DFT results

CuW3 (Fm-3m) by LAK => volume per atom 15 Å3/atom
AlB5Sb6 (P-6m2) by PBE+D3(BJ) => volume per atom 21 Å3/atom
InGaSeTe (Pbcm) by DFT-PBEsol => volume per atom 26 Å3/atom
GeSnO3 (Amm2), P = 5 GPa by DFT-PBE => volume per atom 13 Å3/atom
In2O3 (P-3m1) by PET-OMat-S+D3(BJ) (machine-learned potential) => volume per atom 13 Å3/atom; vs lab value: In2O3 (R-3c): volume 12.61 Å³/atom (diffraction)
ZrHf3Si4 (Pmm2) by DFT-PBE => volume per atom 18 Å3/atom
GaScAl2O6 (Pmma), Pmma order with 33% unlike pairs by DFT-PBEsol => volume per atom 9 Å3/atom
cubic AlAs, -3% equibiaxial strain in (001) by CHGNet 0.3.0+D3(BJ) (machine-learned potential) => volume per atom 22 Å3/atom; vs lab value: unstrained AlAs (F-43m): volume 22.67 Å³/atom (diffraction)
YbPdBi (F-43m) by DFT-PBE => volume per atom 26 Å3/atom
AlInO3 (R3c) by DFT-PBEsol => volume per atom 10 Å3/atom
SC16 GaAs (Pa-3), +3% equibiaxial strain in (111) by DFT (LDA) => volume per atom 21 Å3/atom; vs lab value: unstrained GaAs (F-43m): volume 22.59 Å³/atom (diffraction)
Mg3ZnO4 (P4/mmm) by rigid-ion Morse (force field) => volume per atom 9 Å3/atom
MgPb (P4/mmm), +1.2% equibiaxial strain in (001) by r2SCAN+D3(BJ) (remark: doubtful: it relaxed to a cell whose proportions differ from the given one's by over 8%) => volume per atom 25 Å3/atom
HfZrO4 (Pc), -0.8% biaxial strain in the (001) plane by DFT-r2SCAN => volume per atom 11 Å3/atom
RbAgO (I4/mmm), -1.5% biaxial strain in the (100) plane by DFT-PBEsol => volume per atom 23 Å3/atom; vs lab value: unstrained RbAgO (I4/mmm): volume 23.74 Å³/atom (diffraction)
TiS2 (P-3m1) by PBE+D3(BJ) => volume per atom 18 Å3/atom; vs lab value: volume 19.14 Å³/atom (diffraction)